Calculated properties

formula  symmetry  case  theory  calculated band gap [eV]  expt.
ordered YSc0.5In0.5N2  Cm  +1% biaxial strain in the (001) plane  PBE0+D3(BJ)-ATM  2.7  -
Y2InGaS6  P-6m2  -  HSE06@PBE  1.2  -
HfSSe  P3m1  at 1 GPa  r²SCAN  0.8  -
CuBiSeCl2  Cmcm  -  HSE  1.7  CuBiSeCl2 (Pnma): band gap 1.33 eV (powder, 300 K, diffuse reflectance)
SbTe  P-3m1  -  r2SCAN+rVV10  0.0  -
ordered Sn0.25Ge0.75S0.5Se0.5  Pm  -  GGA-PBEsol  0.7  -
ScTi6V  P-6m2  -  r2SCAN+rVV10  0.0  -
GaAl5P3As3  P3m1  -  HSEsol  1.9  -
BiSbTe3  Pnma  -  HSE06@PBE  0.6  -
ZrTi2VSi4  Pmm2  at 8 GPa  LDA  0.0  -
Si2GeSn  Pmm2  +3% uniaxial strain along [001]  PBE0  1.1  -
TiReSe3Te  P3m1  at 6 GPa  GGA-PBEsol  0.0  -
ZrPt3Se8  P2/m  at 4 GPa  GFN1-xTB (tight binding)  0.0  -
PbZnSe2  P-6m2  -  HSE  0.7  -
NbZr2O6  I4/mmm  -  GGA-PBEsol  0.0  -
ordered Sc0.5Ga0.25Al0.25N  Imm2  -  HSE  1.9  -
CsLiSO  P3m1  -  GW (G0W0 from PBE)  2.4  -
Ge2SbScTe5  P3m1  +1% uniaxial strain along [1-100]  rev-vdW-DF2  0.4  -
AuCu3-type LaPb3  -  -1% biaxial strain in the (001) plane  LDA  0.0  unstrained LaPb3 (Cu3Au type, Pm-3m): band gap 0 eV (a metal, no gap)
NbHfS3Te  P3m1  at 0.5 GPa  r2SCAN+D3(BJ)  0.0  -
ordered Na0.5Li0.5SbSe2  Pmm2  -  GGA-PBE  0.3  -
GaAlSb2  P-4m2  +3% uniaxial strain along [110], other dimensions held  GW (G0W0 from PBE)  0.6  -
ordered InSe0.5S0.5  -  two-dimensional (2D) nanosheet  WC  1.7  -
Ba2SnTiO6  Fm-3m  +2% uniaxial strain along [001]  LDA  2.7  -